{"formula": "A15 AlV₃", "xc": "PBEsol", "lattice constant a [Å]": 4.752, "expt.": "a = 4.83 Å (X-ray powder diffraction)"}
{"formula": "BrI₂PZn₃", "sg": "Pm", "case": "Cd substituting for Zn (site 3 of 3), 1 of 12 replaced", "xc": "r2SCAN", "lattice constant a [Å]": 6.912, "lattice constant b [Å]": 4.139, "lattice constant c [Å]": 7.137, "mean distance from the doped site to its 2 nearest neighbours [Å]": 2.481, "change in volume per atom [%]": 2.137}
{"formula": "GeNb₂O₆", "sg": "Cc", "case": "Bi substituting for Nb (site 1 of 2), 12.5% Bi-doped", "xc": "HSE06", "lattice constant a [Å]": 16.93, "lattice constant b [Å]": 4.887, "lattice constant c [Å]": 5.590, "mean distance from the doped site to its 6 nearest neighbours [Å]": 2.080, "change in volume per atom [%]": 1.301}
{"formula": "Cu2CdSnTe4", "sg": "I-42m", "case": "Fe substituting for Cu, 12.5% Fe", "xc": "r2SCAN", "lattice constant a [Å]": 6.266, "lattice constant c [Å]": 12.40, "mean distance from the doped site to its 4 nearest neighbours [Å]": 2.618, "change in volume per atom [%]": 0.650}
{"formula": "Zr2S3", "sg": "P-31c", "case": "Ta substituting for Zr (site 2 of 3), 1 in 16", "xc": "r2SCAN", "lattice constant a [Å]": 6.266, "lattice constant c [Å]": 12.24, "mean distance from the doped site to its 6 nearest neighbours [Å]": 2.497, "change in volume per atom [%]": -1.337}
{"formula": "Zn26Cd", "sg": "C2/m", "xc": "r2SCAN", "lattice constant a [Å]": 13.53, "lattice constant b [Å]": 7.807, "lattice constant c [Å]": 9.716}
{"formula": "C₃N₄Nb₄W₃", "sg": "P3m1", "case": "Zr substituting for W (site 3 of 3), 16.7% Zr-doped", "xc": "r2SCAN", "lattice constant a [Å]": 2.959, "lattice constant c [Å]": 20.09, "mean distance from the doped site to its 6 nearest neighbours [Å]": 2.306, "change in volume per atom [%]": 1.520}
{"formula": "CdO₄Zn₃", "sg": "Pm", "case": "In substituting for Cd (site 2 of 2), 1 of 4 replaced", "xc": "r2SCAN", "lattice constant a [Å]": 5.757, "lattice constant b [Å]": 3.321, "lattice constant c [Å]": 10.77, "mean distance from the doped site to its 4 nearest neighbours [Å]": 2.090, "change in volume per atom [%]": 0.538}
{"formula": "AlRh₄Sc₂Tl", "sg": "P4/mmm", "xc": "r2SCAN", "lattice constant a [Å]": 4.437, "lattice constant c [Å]": 6.412, "density [g/cm³]": 9.639, "mean distance to the nearest neighbour [Å]": 2.708, "mean distance from Tl to its 8 nearest neighbours [Å]": 2.799}
{"formula": "PdSr₄Zn₃", "sg": "Pmm2", "xc": "r2SCAN", "lattice constant a [Å]": 4.530, "lattice constant b [Å]": 4.550, "lattice constant c [Å]": 11.76}
{"formula": "GaGe₇Ti₄", "sg": "C2", "xc": "r2SCAN", "lattice constant a [Å]": 5.181, "lattice constant b [Å]": 5.181, "lattice constant c [Å]": 14.49}
{"formula": "BrCl₂HRb₄", "sg": "P2/m", "xc": "r2SCAN", "lattice constant a [Å]": 8.089, "lattice constant b [Å]": 4.674, "lattice constant c [Å]": 8.107}